r²SCAN gives α-quartz GeO2 [P3221] an elastic stiffness c33 of 111.3 GPa, an elastic stiffness c44 of 34.63 GPa, a Poisson's ratio from the Hill-averaged bulk and shear moduli of 0.231, an aggregate compressional wave velocity VP of 4.263 km/s, a S-wave velocity of the polycrystalline material of 2.523 km/s and a Debye temperature from elastic constants of 348.7 K. In the lab, GeO2 (P3221) shows a C33 of 118 GPa (single crystal, Brillouin scattering), a C44 of 37 GPa (single crystal, Brillouin scattering), a longitudinal speed of sound of 4.1 km/s (α-quartz, polycrystal) and a transverse speed of sound of 2.55 km/s (α-quartz, polycrystal). In the lab, GeO2 (amorphous, vitreous) shows a Poisson's ratio of 0.197 (298 K). In the lab, GeO2 (tetragonal, P42/mnm) shows a Debye temperature of 870 K. LDA gives the hafnium zirconium vanadium nitride HfZrVN₃ [P3m1, No. 156] (remark: doubtful) a density of states N(E) averaged over approximately EF ± 0.2 eV of 0.496 states/eV per atom.